Calculated properties

SnSi5C2Ge4 (Pm) by DFT-PBEsol => theoretical band gap 0.00 eV
trigonal ordered In₀.₅Ga₀.₅As₀.₅Sb₀.₅ (P3m1), (0001) plane strained biaxially by -3.6% by DFT-PBE => theoretical band gap 0.00 eV
reidite (ZrSiO4) (I41/a), +0.5% biaxial strain in the (001) plane by HSE06@PBE => theoretical band gap 6.26 eV [lab value: unstrained ZrSiO4 (amorphous): band gap 6.0 eV]
tetragonal ordered Cd₀.₂Zn₀.₈S (I4̄m2) by DFT-PBE => theoretical band gap 1.85 eV [lab value: Cd0.2Zn0.8S (alloy, F-43m): band gap 3.25 eV (film, 190 nm, optical absorption)]
rhombohedral ordered InGa₀.₅Al₀.₅O₃ (R3), under an applied pressure of 7.5 GPa by PBE+D4 => theoretical band gap 2.22 eV
monoclinic ordered Na₀.₅Li₀.₅AgIn₂S₄ (C2), (001) plane strained biaxially by +1.5% by PBEsol+D3(BJ) => theoretical band gap 1.07 eV
tetragonal Sn₂Zn₃Se₂Te₃ (I4mm), under an applied pressure of 2 GPa by DFT (LDA) => theoretical band gap 0.00 eV
rhombohedral Nb₂CSi (R3̄m) by PW91 => theoretical band gap 0.00 eV
orthorhombic Zr₂SnBaO₆ (Pmm2), biaxially strained by -3.6% in the (010) plane, cell otherwise fixed by HSE06@PBE => theoretical band gap 4.16 eV
orthorhombic Rb₂S₃ (rubidium trisulfide) (Cmc2₁), biaxially strained by +1% in the (100) plane, cell otherwise fixed by GLLB-SC => theoretical band gap 2.90 eV
rhombohedral AlYN₂ (R3̄m) by DFT-PBE => theoretical band gap 0.67 eV
monoclinic ordered Ga₂.₅Al₀.₅N₂P (Cm), (001) plane strained biaxially by -2% by DFT-PBE => theoretical band gap 0.00 eV
NiAg2Cu4 (I4mm), -3% biaxial strain in the (001) plane by DFT-PBEsol => theoretical band gap 0.00 eV
trigonal ReMo₃S₄Se₄ (P3m1), (0001) plane strained biaxially by -1% by DFT (LDA) => theoretical band gap 0.00 eV
hexagonal indium(III) nitride, uniaxial strain ε = +3% along [0001] by vdW-DF-cx => theoretical band gap 0.00 eV [lab value: unstrained InN (P63mc): band gap 0.7 eV (approximate)]
YNbO4 (P-4m2) by HSEsol => theoretical band gap 3.05 eV [lab value: YNbO4 (C2/c): band gap 4.1 eV (powder, absorption edge and luminescence excitation)]
trigonal Bi₂K₃PS₆ (P3̄m1) by DFT-PBEsol => theoretical band gap 0.00 eV
rhombohedral barium titanium oxide, uniaxial strain ε = -2.4% along [11̄00] by GLLB-SC => theoretical band gap 4.44 eV [lab value: BaTiO3 (P4mm): band gap 3.3 eV (n-type)]
TlScF4 (P4/mmm), +3% uniaxial strain along [001] by GW (G0W0 from LDA) => theoretical band gap 7.33 eV
tetragonal Sn₃S₂Te (I4/mmm), cell parameters taken from Pb₃S₂Te by HSE03 (remark: doubtful: the step to a band edge, which was taken from another method's bands, may not hold here) => theoretical band gap 0.00 eV
TiRuIr2O8 (Cmm2), -1.6% uniaxial strain along [010] by DFT-PBEsol => theoretical band gap 0.00 eV
cubic CsBr (cesium bromide) (Fm3̄m), cell parameters taken from CsCl by WC => theoretical band gap 4.66 eV [lab value: unstrained CsBr (Pm-3m): band gap 7.3 eV]
KSrFe4As4 (C2/m) by DFT (LDA) => theoretical band gap 0.00 eV
orthorhombic SiO₂ (silicon dioxide) (Pna2₁), uniaxial strain ε = +3.6% along [001] by DFT-PBEsol => theoretical band gap 5.54 eV [lab value: unstrained SiO2 (amorphous): band gap 8.9 eV (approximate)]
rhombohedral Al₄AuPd (R3̄m), under an applied pressure of 7.5 GPa by DFT-PBEsol => theoretical band gap 0.00 eV
monoclinic Nb₄Ta₂AsP₅ (Cm), uniaxial strain ε = +1% along [010] by DFT-r2SCAN => theoretical band gap 0.00 eV
ordered W₀.₅Mo₀.₅Se₂, two-dimensional crystal by DFT-HSE06 => theoretical band gap 1.92 eV
monoclinic ordered PtS₀.₇₅Se₀.₇₅Te₀.₅ (Pm), uniaxial strain ε = -1.6% along [010] by DFT-r2SCAN => theoretical band gap 0.00 eV
ordered In₀.₇₅Ga₀.₂₅S, two-dimensional crystal by HSE03 => theoretical band gap 2.67 eV
tetragonal lanthanum oxychloride, (100) plane strained biaxially by +1.5% by HSE06@PBE => theoretical band gap 6.48 eV
monoclinic SnNbO₄ (P2/c) by HSEsol => theoretical band gap 0.00 eV
rhombohedral CdPb₆Se₇ (R3̄m) by DFT-PBEsol => theoretical band gap 0.23 eV